Calculated properties

Calculations on HfBe$_7$ (P-6m2) with PBE (remark: doubtful: it includes the strain energy of another functional's geometry) yield an energy of formation of 0.28 eV per atom.

Calculations on B1 TiC with r2SCAN yield a density of states within about 0.2 eV of the Fermi level of 0.129 states/eV per atom, a Drude plasma energy (mean over directions) of 3.808 eV and a resistivity times mean free path, ρλ (mean over directions) of 23.39 10⁻¹⁶ Ω m².

Calculations on W$_2$Al$_3$ (I4/mmm) with PET-MAD-S 1.6 (machine-learned potential) yield a lowest optical phonon at the zone centre (negative if imaginary) of 118.5 cm⁻¹.

Calculations on CdPbSe2 (P-4m2) with PBE yield a lowest optical phonon at the zone centre (negative if imaginary) of 33.55 cm⁻¹.

Calculations on Ti$_2$WAl$_5$ (P4/mmm) with PBEsol yield a density of 5.602 g/cm³, a mean distance to the nearest neighbour of 2.740 Å, a lattice constant a of 3.875 Å, a lattice constant c of 8.182 Å and a mean distance from the W site to its 12 nearest neighbours of 2.774 Å.

With PBEsol, we obtain for TiMo$_3$ (P2/m) a density of 9.134 g/cm³, a mean distance to the nearest neighbour of 2.665 Å, a lattice constant a of 2.749 Å, a lattice constant b of 4.391 Å, a lattice constant c of 5.144 Å and a β of the conventional cell of 100.6 °.

Calculations on GaAl3N4 (P-4m2) (+2% uniaxial strain along [001]) with HSE06@PBE yield a calculated band gap of 4.46 eV. Experimentally, Al0.75Ga0.25N (alloy, wurtzite, P63mc) has a band gap of 5.25 eV (film, 300 K, deep-UV photoluminescence).

With PBE, we obtain for KSe3Br (R3m) a volume of 36.6 Å³ per atom.

With LDA, we obtain for RbN$_3$ (P4/mmm) a hole mass (harmonic mean over directions) of 2.116 m_e, an elastic constant C11 of 42.75 GPa, an elastic constant C12 of 11.60 GPa, an elastic constant C13 of 19.03 GPa and an elastic constant C33 of 88.29 GPa.

Calculations on SnGe (Pmma) with LDA yield a calculated band gap of 0.00 eV.

With PET-OMAD-S (machine-learned potential), we obtain for SrPd2P2 (I4/mmm) an energy of formation of -0.90 eV per atom.

Calculations on TaMo$_3$ (Cmmm) with EAM (force field) yield a volume of 16.1 Å³ per atom.

Calculations on wurtzite GaN with PBEsol yield an elastic constant C33 of 383.9 GPa, an elastic constant C44 of 91.13 GPa, a Poisson's ratio (Hill average) of 0.263, a Vickers hardness (empirical estimate) of 16.14 GPa, a longitudinal speed of sound in a polycrystal of 7.376 km/s and a transverse speed of sound in a polycrystal of 4.182 km/s. As measured, it has a C33 of 398 GPa (wurtzite), a C44 of 105 GPa (single crystal, 300 K), a Poisson's ratio of 0.183 (298 K), a nanoindentation hardness of 15.5 GPa (wurtzite, 300 K), a longitudinal speed of sound of 8 km/s (wurtzite) and a transverse speed of sound of 4.44 km/s (from the single-crystal elastic constants).

Calculations on rock-salt TiN (Fm-3m) (-2.4% uniaxial strain along [110]) with PBEsol yield a resistivity at 300 K of 13.5 μΩ cm. Experiment gives unstrained TiN (rock-salt, Fm-3m) a resistivity of 25 μΩ cm.

Calculations on MoAg (Pmma) (on the lattice of MoIr) with PBEsol yield a calculated band gap of 0.00 eV.

Calculations on hcp Ti with MACE-MPA-0 (machine-learned potential) yield a volume of 17.3 Å³ per atom. Measurements on it find a volume of 17.66 Å³/atom (diffraction).